With r2SCAN+rVV10, we obtain for TiBa2S4 (Pnma) a volume of 27.2 Å3/atom. Experiment gives TiBa2S4 (Pnma) a volume of 27.27 Å³/atom (diffraction).

Calculations on the (20-1) facet of Nb5Sr4O15 (C2/m) with r2SCAN meta-GGA yield an E_surf of 1.32 J/m2.

With r2SCAN+rVV10, we obtain for the (20-1) facet of La2O2(SO4) (lanthanum oxysulfate) (C2/c) an E_surf of 0.85 J/m2.

With r2SCAN meta-GGA, we obtain for the (001) facet of Mo3Nb4Ti (Pmmm) an E_surf of 2.51 J/m2.

With r2SCAN meta-GGA, we obtain for MoHfSb4 (Cm) an E_form of -0.24 eV atom⁻¹.

With r2SCAN meta-GGA, we obtain for the (111) facet of Al2CoMn (I4/mmm) an E_surf of 1.91 J/m2.

Calculations on CuAgO2 (C2/m) (temperature: 300) with Boltzmann equation in PET-OMat, on a structure that the potential relaxed and DFT didn't yield an average lattice thermal conductivity at 300 K from the Boltzmann transport equation with a machine-learned potential of 21.06 W/m·K, a lattice thermal conductivity along the most conductive direction at 300 K from the Boltzmann transport equation with a machine-learned potential of 44.14 W/m·K, a phonon thermal conductivity κph in the direction where it is lowest, from the Boltzmann equation with an ML potential at 300 K of 2.03 W/m·K, a ratio of maximum to minimum directional lattice thermal conductivity at 300 K from the Boltzmann transport equation with a machine learning interatomic potential of 21.77, a MLIP-BTE average κ_lat at 300 K with no isotope scattering of 21.43 W/m·K and a mode-averaged relative phonon linewidth ⟨Γ/ω⟩ (MLFF + BTE, 300 K) of 1.80 %.

Calculations on Cr2Ho2C3 (C2/m) with r2SCAN meta-GGA (remark: 4f moments left out) yield a largest atomic magnetic moment of 0.75 μ_B, a magnetisation μ0M of 0.00 T, an abs(P(EF)) of 0.00 % and a FM stabilisation energy against the most favourable competing order of -7 meV per magnetic atom.